Computed values

alpha-cristobalite SiO2 (space group P41212)
functional: MGGAC
calculated min. direct gap: 6.766 eV
measured: SiO2 (P42/mnm): optical gap 8.75 eV (single crystal, 290 K, optical absorption threshold)

VNO (space group I4₁md)
functional: PBE0-1/3
calculated min. direct gap: 2.950 eV

HgO₂ (space group Pa3̄), at 10 gigapascals
functional: HSE06 hybrid DFT
remark: doubtful
calculated min. direct gap: 1.109 eV

PdSeO4 (space group C2/c), on the lattice of PdSO4
functional: r2SCAN meta-GGA
remark: doubtful: it relaxed to a cell whose proportions differ from the given one's by over 8%
calculated min. direct gap: 1.808 eV

6H-PbI2 (space group P3m1)
functional: optB86b-vdW
calculated min. direct gap: 2.190 eV
measured: PbI2 (hexagonal, P-3m1): band gap 2.32 eV (298 K)

Ca₆Te₂S₃Se (space group C2), lattice parameters set to Sr₆Te₂S₃Se values
functional: PBE0-1/3
calculated min. direct gap: 4.404 eV

Cu₂InAlS₄ (space group I4̄2m)
functional: GW (G0W0 from r2SCAN)
calculated min. direct gap: 1.267 eV

MgLu₂HfO₆ (space group R3)
functional: HSE06 hybrid DFT
calculated min. direct gap: 6.344 eV

AuCd₂GaTe₄ (space group I4̄2m)
functional: B3LYP
calculated min. direct gap: 0.815 eV

Mg₆TiO₈ (space group Fm3̄m), -1.5% strain applied along the [001] axis
functional: HSE06 hybrid DFT
calculated min. direct gap: 5.580 eV
energy relative to the unstrained structure: 1.534 meV/atom
axial stress under uniaxial loading (tensile positive): -3.355 GPa

rhombohedral BaBiO₃
functional: M06-SX
calculated min. direct gap: 2.578 eV

HgZnS₂ (space group Pmn2₁)
functional: HSE06 hybrid DFT
calculated min. direct gap: 1.475 eV

BaMg₃Se₄ (space group P6₃/mmc)
functional: PBE0
calculated min. direct gap: 3.140 eV

Be₃As₂ (space group P6₃/mmc)
functional: GGA-PBEsol
calculated min. direct gap: 1.914 eV

CsNaMg2As2 (space group P4mm)
functional: MN15
calculated min. direct gap: 2.340 eV

Li₂TlAlSe₂S₂ (space group C2)
functional: r2SCAN0
calculated min. direct gap: 3.070 eV

cubic double perovskite Sr₂AlNbO₆, +4.5% uniaxial deformation along [111], cell otherwise fixed
functional: r2SCAN+D3(BJ)+SOC
calculated min. direct gap: 3.273 eV

RbNaI2O6 (space group Pm)
functional: DD-RSH-CAM
calculated min. direct gap: 4.524 eV

BaCa₂PAs (space group P4mm), lattice parameters set to BaCa₂PSb values
functional: WC
calculated min. direct gap: 1.591 eV

B3 MgTe, +2.4% strain applied along the [001] axis
functional: DSH
calculated min. direct gap: 3.651 eV
measured: unstrained MgTe (F-43m): band gap 3.5 eV (quoted in the Experimental column of Table 1)

B₂PSb (space group R3m), +4.5% biaxial strain in (0001), no Poisson relaxation
functional: AK13
calculated min. direct gap: 1.006 eV

SrPdO₃ (space group P6₃22)
functional: SCAN+rVV10
calculated min. direct gap: 2.290 eV

GaAsSSe3 (space group P1)
functional: r2SCAN0
calculated min. direct gap: 3.394 eV

Ba₂Cu₃AgO₄ (space group C2/m), at 3 gigapascals
functional: r2SCANh
calculated min. direct gap: 2.708 eV

Ca2Bi2O7 (space group C2/m), on the lattice of Ca2V2O7
functional: r2SCAN meta-GGA
calculated min. direct gap: 1.237 eV

orthorhombic SiS2 (space group Ibam)
functional: HSE06+D3
calculated min. direct gap: 4.504 eV

CaWO₄ (space group P2/c), -0.8% isotropic strain within the (100) plane
functional: GGA-PBEsol
calculated min. direct gap: 3.653 eV

In₃AlP₂As₂ (space group P3m1)
functional: HSE06 hybrid DFT
calculated min. direct gap: 1.140 eV

AgGaSe₂ (space group P4̄m2), +0.8% strain applied along the [110] axis
functional: GW (G0W0 from r2SCAN)
calculated min. direct gap: 0.827 eV
measured: unstrained AgGaSe2 (I-42d): band gap 1.83 eV (direct)

RbHS (space group P2₁/m)
functional: HSE06 hybrid DFT
calculated min. direct gap: 4.239 eV

zincblende GaSb, at 2 gigapascals
functional: DFT-LDA
calculated min. direct gap: 0.321 eV
measured: GaSb (cubic, F-43m) at ambient pressure: band gap 0.72 eV (300 K)

Cs2Ac2SeS3 (space group Pm), +1.6% uniaxial strain along [100]
functional: HSE06 hybrid DFT
calculated min. direct gap: 3.424 eV